Calculated properties

Zn2SeTe in P-4m2 / DFT-PBEsol (remark: without LO-TO splitting) / highest Γ-point phonon frequency 195 1/cm
B3 aluminium arsenide / DFT-r2SCAN (remark: without LO-TO splitting) / highest Γ-point phonon frequency 358 1/cm; vs experiment: highest zone-centre phonon 363 cm⁻¹ (zinc blende, Raman)
trigonal NaBa3Ta2O9 in P-3m1 / DFT-PBEsol (remark: without LO-TO splitting) / highest Γ-point phonon frequency 807 1/cm
hexagonal YAuSi in P6_3/mmc / DFT-r2SCAN (remark: without LO-TO splitting) / highest Γ-point phonon frequency 324 1/cm